- Ge2 Mg1 O6 Zn1 in R3, rhombohedral, uniaxial strain ∥ [11-20]: -1.6%: HSE06@PBE computed smallest valence-to-conduction band gap at the same k-point 4.972 eV
- Ge6 S1 Se3 Te2 in Pm, monoclinic: PET-OMAD-S (machine-learned potential) frequency of the lowest Γ-point optical mode (negative values denote imaginary frequencies) 50.55 cm^-1
- PtCuCo in F-43m: DFT (PBE) DOS within ~0.2 eV of EF 1.362 states/eV per atom, avg. Fermi velocity vF 2.130 10⁵ m/s, spin polarization around the Fermi energy -77.15 %, largest on-site spin moment 1.947 μ_B
- Ga2 S1 Se1, ultrathin sheet, biaxial strain ε∥ = +1%: DFT (PBE) (remark: doubtful) hole effective mass (harmonic mean over directions) 3.304 m₀
- B1 Re3 in Cmcm, orthorhombic, biaxially strained by -1.5% in the (001) plane: r2SCAN meta-GGA (remark: doubtful) energy relative to the unstrained structure 10.33 meV/atom
- Ba1 Co1 F7 In1 in C2/c, monoclinic: PBE+U E_f -3.1 eV per atom
- Ge1 P2 Pb1 in R3m, rhombohedral: PBE+D3(BJ) frequency of the lowest Γ-point optical mode (negative values denote imaginary frequencies) 46.33 cm^-1
- B3 Ni4 in Pnma, orthorhombic, biaxially strained by -3% in the (001) plane: r2SCAN meta-GGA DOS within ~0.4 eV of EF 0.321 states/eV per atom, energy relative to the unstrained structure 21.24 meV/atom, average in-plane normal stress (+ tensile, − compressive) -14.13 GPa
- Ir2CoNi5Si8 in Pm, +2% uniaxial strain along [010], other dimensions held: DFT-LDA DOS within ~0.4 eV of EF 0.329 states/eV per atom
- Ca2 Hf1 O6 V1 in P4/mmm, tetragonal: DFT (PBEsol) density of states at the Fermi level 0.303 states/eV per atom, spin polarization around the Fermi energy 81.98 %
- wurtzite MgO in P63mc: rVV10 E_f -2.8 eV per atom; vs expt.: MgO (periclase, Fm-3m): formation enthalpy = -601.7 kJ/mol (298 K, coarse crystals)
- Be1 Cd3 Se1 Te4 Zn1 in C222, orthorhombic: HSE06@PBE computed smallest valence-to-conduction band gap at the same k-point 1.641 eV
- zinc-blende SnGe, biaxially strained by +3% in the (001) plane: DFT (PBEsol) DOS within ~0.2 eV of EF 0.069 states/eV per atom, energy relative to the unstrained structure 12.07 meV/atom, average in-plane normal stress (+ tensile, − compressive) 2.217 GPa
- w-BN in P63mc, +3% uniaxial strain along [0001], other dimensions held: DFT (PBE) hole effective mass (harmonic mean over directions) 0.688 m₀, energy relative to the unstrained structure 15.63 meV/atom, stress along the uniaxial loading direction (positive for tension) 26.72 GPa
- wurtzite H4NF, biaxially strained by -0.5% in the (0001) plane: r2SCAN meta-GGA (remark: without LO-TO splitting) highest Γ-point phonon frequency 3194 cm^-1; vs expt.: unstrained H4NF (P63mc): highest zone-centre phonon = 2876 cm⁻¹ (powder, Raman spectroscopy)
- Li3AuF4 in I4/mmm: DFT (PBE) DOS within ~0.2 eV of EF 0.092 states/eV per atom
- Fe3 Li3 Nb1 O8 in R-3m, rhombohedral, uniaxial strain ∥ [0001]: -1.5%: DFT (PBE) (remark: doubtful) DOS within ~0.4 eV of EF 0.330 states/eV per atom, spin polarization around the Fermi energy -76.56 %
- Ge1 Si9 in Cm, monoclinic: DFT (PBEsol) cell length a 12.81 Å, length of lattice vector b 3.868 Å, unit cell dimension c 9.457 Å, mass density 2.651 g/cm3, mean nearest-neighbour distance 2.358 Å, lattice angle β of the conventional cell 119.5 deg
- zinc-blende AlP in F-43m, +2.4% biaxial strain in the (110) plane, other dimensions held: GFN1-xTB (tight binding) frequency of the lowest Γ-point optical mode (negative values denote imaginary frequencies) 331.7 cm^-1
- B20 cobalt monosilicide, lattice fixed to that of CoGe: DFT (PBE) mean nearest-neighbour distance 2.346 Å, mean Si-site bond distance (CN = 13) 2.669 Å
- m-hafnium dioxide, +1.5% equibiaxial strain in (001), other strain components zero: SevenNet-0 (machine-learned potential) energy relative to the unstrained structure 7.806 meV/atom, average in-plane normal stress (+ tensile, − compressive) 6.940 GPa
- Co2 Mn2 N1 in Cmmm, orthorhombic, uniaxial strain ∥ [100]: +0.5%: DFT (PBEsol) magnetic moment per atom 1.4 μ_B/atom
- Bi4PO4Br in C2/m: AM05 (remark: doubtful: it includes the strain energy of another functional's geometry) E_f -0.9 eV per atom
- Hf1 O5 W1 in Pmn21, orthorhombic: DFT (PBEsol) cell volume per atom 14 Å3/atom